Simulation summary

r2SCAN-L predicts that Fe3Ni3C2 (#150) (superlattice with a 1 + 1 repeat) has a mean density of states in a window of roughly ±0.4 eV centred on EF of 0.814 states/eV per atom, a spin polarization P close to the Fermi level of -32.15 % and a maximum atom-resolved spin moment of 2.002 Bohr magnetons. PET-MAD-S 1.6 (machine-learned potential) gives Rb2Pb2AsBi (#156) a ΔEf of -0.4 eV atom⁻¹. PBEsol+DMFT predicts that Fe2RbSe2 (#139) has a largest long-lived d-shell local moment in the paramagnetic state of 2.631 Bohr magnetons and a maximum short-time (τ = 0) d-shell moment of 2.823 Bohr magnetons. PBEsol+DMFT gives NiO (#131) a largest long-lived d-shell local moment in the paramagnetic state of 1.804 Bohr magnetons and a maximum short-time (τ = 0) d-shell moment of 1.860 Bohr magnetons. WC gives AgAu (P4/nmm) (4 + 4 superlattice) a mean density of states in a window of roughly ±0.4 eV centred on EF of 0.280 states/eV per atom. DFT (r2SCAN) gives MnCoPtAl (#216) a net magnetic moment μ of 1.3 μB/atom. hybrid DFT (HSE06) gives Al2SbAs (#65) (superlattice with a 1 + 1 repeat) a theoretical E_gap of 1.6 eV. DFT (r2SCAN) gives Zr6FeSe2 (#189) a density of 7.258 g/cm^3, a mean distance to the closest neighbouring atom of 2.736 angstrom, a cell length a of 7.547 angstrom, a lattice constant c of 3.530 angstrom and an average distance between Zr and its 2 nearest neighbours of 2.718 angstrom. hybrid DFT (HSE06) gives Er2SbSe (#166) a cell volume per atom of 26 A^3/atom. Experimentally, MgTiO3 (R3c) has a = 5.077, c = 13.716 Å (LiNbO3-type, quenched from 21 GPa and 1600 °C, measured at ambient pressure, powder X-ray diffraction). Experimentally, MgTiO3 (R-3) has a density of 3.85 g/cm³. DFT (r2SCAN) predicts that lithium niobate-type MgTiO3 has a cell length a of 5.067 angstrom, a lattice constant c of 13.73 angstrom, a density of 3.921 g/cm^3, a mean distance to the closest neighbouring atom of 1.895 angstrom and an average distance between Ti and its 3 nearest neighbours of 1.858 angstrom. DFT-PBEsol predicts that Y2CSe (#160) has a cell volume per atom of 20 A^3/atom. optB88-vdW gives Sc4Os3Ru3Co2 (#166) (superlattice with a 1 + 1 repeat) (remark: doubtful: it includes the strain energy of another functional's geometry) a ΔEf of -0.4 eV atom⁻¹. r2SCAN+rVV10 gives a 2D slab of CoSe (2L, θ = 180°, Se atop Co) a work function Φ of 4.6 eV. DFT-PBEsol predicts that MnVRh2 (#123) (superlattice with a 4 + 4 repeat) has a spin polarization P close to the Fermi level of 8.58 %. DFT-PBEsol predicts that FeNi4Pt (#38) has a cell volume per atom of 11 A^3/atom. DFT-PBEsol gives YLuAg2Te4 (#164) (superlattice with a 2 + 2 repeat) a ΔEf of -0.9 eV atom⁻¹. DFT (LDA) gives CrMoP2 (#164) (superlattice with a 1 + 1 repeat) a theoretical E_gap of 0.0 eV. rVV10 predicts that 1T-NbS2 (P-3m1) has a mean density of states in a window of roughly ±0.4 eV centred on EF of 0.557 states/eV per atom. hybrid DFT (HSE06) gives AlInGa2As4 (Pc) (2 + 2 superlattice) an average distance between In and its 4 nearest neighbours of 2.606 angstrom and an average distance between Al and its 4 nearest neighbours of 2.450 angstrom. hybrid DFT (HSE06) predicts that anti-CdI2-type Ti2O has a mean density of states in a window of roughly ±0.4 eV centred on EF of 0.258 states/eV per atom. SCAN+rVV10 gives InGaP2 (#65) (superlattice with a 1 + 1 repeat) an orientationally averaged effective hole mass (harmonic average) of 0.231 m_e. As measured, CsCdBr3 (P63mc) has a volume of 34.87 Å³/atom (293 K, diffraction). SOGGA gives CsCdBr3 (P63/mmc) a cell volume per atom of 33 A^3/atom. Experiment gives CuBS2 (I-42d) a = 5.044, c = 8.947 Å (powder X-ray diffraction). hybrid DFT (HSE06) predicts that chalcopyrite CuBS2 has a density of 4.070 g/cm^3, a mean distance to the closest neighbouring atom of 2.025 angstrom, a cell length a of 5.026 angstrom, a lattice constant c of 8.948 angstrom and an average distance between S and its 2 nearest neighbours of 1.938 angstrom. DFT-PBEsol predicts that BaMg2Pt (#63) has a ΔEf of -0.6 eV atom⁻¹.